DFT results

Compound	Space group	Functional	Remark	Calculated band-gap energy [eV]	experimental value
cadmium aluminum oxide Cd2Al2O5	Ima2	HSE	-	2.53	-
Gd3Al4Si2O4N7	P4bm	HSE	-	3.94	-
Cs2Zr9Ru12Al5Sb2	P-4m2	r²SCAN	-	0.00	-
wurtzite BeO	P63mc	r2SCAN+U	-	8.55	band gap 10.6 eV (wurtzite)
CsSc4Zr2N7	R-3m	r²SCAN	-	0.86	-
CsLaTaNbO7	Cm	HSE	-	3.49	-
Sr4SiTeSe	I2_12_12_1	HSE	-	1.35	-
barium antimonide BaSb2	P2_1/m	r²SCAN	-	0.00	-
chromium tin fluoride Cr2SnF8	P-1	HSE	-	3.64	-
Zn3B7As2N7	P3	HSE	-	3.51	-
Ge6Si65Sb4	R3	HSE	-	0.48	-
ordered Hf0.5Zr0.5O2	P2_1	HSE	-	5.70	-
Pb2WMoO8	I-4	G0W0 with spin-orbit coupling	-	4.35	-
RbSc3Ta2W2O16	C2/c	HSE	-	4.97	-
Pt	P6_3/mmc	DFT-LDA	-	0.00	Pt (phase not stated): band gap 0 eV (a metal, no gap)
yttrium hafnium nitride YHf3N2	P6_3/mmc	DFT-LDA	-	0.00	-
Cd15Zn16AlPTe31	Cm	HSEsol	-	1.77	-
lutetium protactinium oxide LuPaO4	P4/mmm	HSE	-	3.98	-
magnesium tantalum molybdenum nitride Mg2Ta2Mo3N8	Cmcm	HSE	-	0.85	-
BeCN2	P6_3cm	r²SCAN	-	2.64	-
GdCd7Zn8AsTe7Se8	Cm	r2SCAN+rVV10	-	1.25	-
Sr11As6O2	P-4m2	HSE	-	1.51	-
ordered Ta7Te3.5Se9.5	P1	r²SCAN	-	0.07	-
barium cadmium manganese oxide Ba2CdMnO4	P3_121	r2SCAN+U	-	1.42	-
La17GdO24Cl6	P2/m	r²SCAN	-	3.10	-
Ho-Ga compound Ho3Ga5	Cmcm	r2SCANh	4f levels left out	0.00	-
Zr-Sn compound Zr2Sn	P6_3/mmc	r²SCAN	-	0.00	-
scandium titanium nitride ScTi2N3	P4/nmm	r²SCAN	-	0.00	-
Ti2TaP6TeO24	R3	r2SCANh	-	2.36	-
BaSr3Mn2Ti2O12	P-4m2	HSE	-	2.61	-
C-type Nd2O3	-	r2SCAN0	4f levels left out	6.13	Nd2O3 (Ia-3): optical gap 4.8 eV (give or take 0.1, at an unstated temperature, by spectroscopic ellipsometry, on an epitaxial film)
CdAl2SiP4	Pc	HSE	-	2.15	-